CoPdNi4 (space group Pm) by EAM (force field) → volume per atom 12 Å³/atom
ordered Al0.25Ga0.75As0.25Sb0.75 (space group P3m1, no. 156), ε_biax = -2% in the (0001) plane by GGA-PBEsol → volume per atom 26 Å³/atom
PtCoNi2B4 (space group Pm) by PET-OMat-S (machine-learned potential) → volume per atom 9 Å³/atom
Mo6Co7 μ phase by EAM (force field) → volume per atom 14 Å³/atom [experiment: volume 12.90 Å³/atom (diffraction)]
CoNi5S8 (space group F-43m, no. 216) by GGA-PBEsol → volume per atom 14 Å³/atom
Cd5S3Te2 (space group Imm2), +1.5% biaxial strain in the (010) plane by PET-OMat-S (machine-learned potential) → volume per atom 30 Å³/atom
MgMnCoPt (space group P-43m, no. 215) by r²SCAN → volume per atom 14 Å³/atom
ilmenite CdTiO3 (space group R-3, no. 148), at a pressure of 6 GPa by PET-OMat-S (machine-learned potential) → volume per atom 12 Å³/atom [experiment: CdTiO3 (R-3) at ambient pressure: volume 11.85 Å³/atom (diffraction)]
CdZrO3 (space group R-3) by MACE-MPA-0 (machine-learned potential) → volume per atom 14 Å³/atom
Fe2Se3O12 (space group P21/c, no. 14) by HISS (remark: not the ground state) → volume per atom 14 Å³/atom
Au3Ni4In2 (space group C2/m), +2% biaxial strain in the (001) plane by PET-OMAD-S (machine-learned potential) → volume per atom 15 Å³/atom
Cu2Ag6In (space group Immm, no. 71) by SevenNet-l3i5 (machine-learned potential) → volume per atom 17 Å³/atom
Zr6GaSi (space group P-6m2, no. 187) by TM → volume per atom 20 Å³/atom
NiAgCu6 (space group Pmm2, no. 25), ε_biax = +2% in the (010) plane by GGA-PBEsol → volume per atom 12 Å³/atom
Hg3Sn3Se4Te2 (space group C2/m, no. 12) by GGA-PBEsol → volume per atom 26 Å³/atom
CTe2 (space group P42/mnm, no. 136), at a pressure of 1 GPa by PBEsol+D3(BJ) → volume per atom 27 Å³/atom
Cs2CdAsH (space group P21/m, no. 11) by r²SCAN → volume per atom 35 Å³/atom
Cu2HgSnSe2S2 (space group Fmm2, no. 42), ε_biax = -1.6% in the (001) plane by SevenNet-0 (machine-learned potential) → volume per atom 23 Å³/atom
MgPb3S2Se2 (space group R-3m, no. 166) by r²SCAN → volume per atom 26 Å³/atom
YLuAu6 (space group Pmm2), +1.5% uniaxial strain along [001] by r²SCAN+SOC → volume per atom 19 Å³/atom
FePO4 (space group I41/a, no. 88), at a pressure of 6 GPa by HSE → volume per atom 9 Å³/atom [experiment: FePO4 (P3121) at ambient pressure: volume 13.73 Å³/atom (diffraction)]
Pb2Cd2S3Se (space group R3m) by GGA-PBEsol → volume per atom 23 Å³/atom
wolframite-type NiMoO4, [010] axis strained uniaxially by +0.8% by SevenNet-0 (machine-learned potential) → volume per atom 11 Å³/atom
Na2LiRhH6 (space group P-3m1, no. 164) by MACE-MPA-0 (machine-learned potential) → volume per atom 12 Å³/atom
ordered MgGe0.5Si0.5O3 (space group Cc, no. 9), [001] axis strained uniaxially by -1.2% by rigid-ion Morse (force field) (remark: doubtful: this method may have relaxed the cell to another structure than the given one) → volume per atom 12 Å³/atom
SrAg2GeS3Se (space group P1) by r²SCAN → volume per atom 23 Å³/atom
Ge6SSe3Te2 (space group P3m1, no. 156), ε_biax = +1% in the (0001) plane by HSE → volume per atom 24 Å³/atom
SrScAlSe4 (space group P4/nbm) by GGA-PBEsol → volume per atom 27 Å³/atom
CdSc2SnO6 (space group R3, no. 146), [0001] axis strained uniaxially by +1% by PET-OMat-S (machine-learned potential) → volume per atom 13 Å³/atom
D024 TiPt3 (space group P63/mmc, no. 194), ε_biax = -1% in the (0001) plane by GGA-PBEsol → volume per atom 15 Å³/atom [experiment: unstrained TiPt3 (P-3m1): volume 14.61 Å³/atom (diffraction)]
BaSrCd2Zn2N4 (space group Amm2) by GGA-PBEsol → volume per atom 17 Å³/atom
W3Mo4 (space group Fmm2, no. 42), [001] axis strained uniaxially by -0.8% by MACE-MPA-0 (machine-learned potential) → volume per atom 16 Å³/atom